As measured, unstrained Mn3N2 (I4/mmm) has an ordered moment of 3.4 μB (for Mn, 11 K, neutron powder diffraction). PBEsol gives eta-Mn3N2 [I4/mmm] (+3% biaxial strain in the (001) plane, other dimensions held) a density of states within about 0.4 eV of the Fermi level of 0.587 states/eV per atom, a highest zone-centre vibration of the computed cell of 661.5 cm⁻¹, a largest spin moment on one atom of 2.690 μB, an energy relative to the unstrained cell of 20.56 meV/atom and a mean in-plane stress, positive in tension of 10.11 GPa. LDA gives hexagonal ordered Ba0.5Ca0.5O [P63/mmc] (remark: without LO-TO splitting) a highest zone-center phonon of 510 cm-1. As measured, unstrained Ta2Se (P4/nmm) has a volume of 18.67 Å³/atom (diffraction). HSE06+D3(BJ) gives tetragonal Ta2Se [P4/nmm] (-1.6% uniaxial strain along [110]) a volume of 17 Å³/atom. rev-vdW-DF2 gives trigonal HgSiPH [P3m1] an elastic constant C13 of 5.03 GPa, an elastic constant C33 of 20.39 GPa, an elastic constant C44 of 2.76 GPa and a Poisson's ratio (Hill average) of 0.263. v2-sregTM gives hexagonal Zr5Zn [P-62m] (+0.75% shear strain between [1-100] and [11-20]) a calculated band gap of 0.0 eV. r²SCAN gives Ca3Al3Si2TaO14 [P321] a highest zone-centre vibration of the computed cell of 1000 cm⁻¹. r²SCAN predicts that tetragonal ordered Hg0.25Zn0.75O [P-4m2] has a formation energy of -1.3 eV/atom. HSE06 predicts that tetragonal InO [I4/mmm] (at 2 GPa) has a calculated smallest direct gap of 1.787 eV. PBEsol gives monoclinic Ba2MgIn3 [Cm] a bulk modulus of 33 GPa. PBEsol gives tetragonal Al4SnAs2Se [I-42m] an elastic Debye temperature of 323.8 K. PBEsol+U predicts that orthorhombic Al2GeO5 [Cmcm] has a calculated smallest direct gap of 4.141 eV. DD-RSH-CAM gives orthorhombic PbCd2S3 [Imm2] a calculated smallest direct gap of 2.983 eV. r²SCAN predicts that Mg2Sn3O8 [C2/m] has a mean electronic relative permittivity of 3.433 and a long-wavelength refractive index (mean over directions) of 1.853. r²SCAN gives tetragonal LiCa2SbO [P4/mmm] a hole mass (harmonic mean over directions) of 0.147 m_e. AM05 predicts that tetragonal HfGe2SiO8 [I-4m2] (remark: doubtful: it includes the strain energy of another functional's geometry) has a formation energy of -2.1 eV/atom. HSE06 gives fluorite-type PtSn2 a formation energy of -0.5 eV/atom. r²SCAN predicts that Hf2SiGeO8 [C222] (remark: doubtful) has a hole mass (harmonic mean over directions) of 4.916 m_e. r2SCAN+rVV10 gives α-Ti [P63/mmc] (-1% uniaxial strain along [11-20]) a density of states within about 0.2 eV of the Fermi level of 0.927 states/eV per atom, a mean Fermi velocity of 3.124 10⁵ m/s, an energy relative to the unstrained cell of 1.008 meV/atom and a uniaxial stress, positive in tension of -1.412 GPa. HSE06 gives rhombohedral YSc3C2 [R-3m] a formation energy of -0.6 eV/atom. HSE06 gives LiScSn2O6 [R3] (-1.2% uniaxial strain along [0001]) a volume of 11 Å³/atom. HSE06 gives tetragonal BaMg2Cu2 [I4/mmm] (-1.5% uniaxial strain along [001]) a lowest optical phonon at the zone centre (negative if imaginary) of 85.97 cm⁻¹. Experimentally, unstrained SiO2 (phase not stated) has a band gap of 9.0 eV (300 K). HSE06 predicts that moganite (SiO2) [C2/c] (+1.5% biaxial strain in the (010) plane, other dimensions held) has a calculated band gap of 7.7 eV. PBEsol predicts that orthorhombic MgZr3Cu2NiAl2 [Amm2] has an elastic Debye temperature of 403.3 K. PBEsol gives monoclinic SrTiP2O8 [C2/m] (on the lattice of SrHfP2O8) a calculated smallest direct gap of 2.530 eV.